Computed values

PBEsol run on defect chalcopyrite cadmium thiogallate (I-4), -1.5% uniaxial strain parallel to [100] finished: mean atomic volume = 22.2 Å³ per atom; vs measured: unstrained CdGa2S4 (I-4): volume 22.37 Å³/atom (diffraction)
rSCAN run on trigonal Sn3Se2Te (P-3m1) finished: mean atomic volume = 28.8 Å³ per atom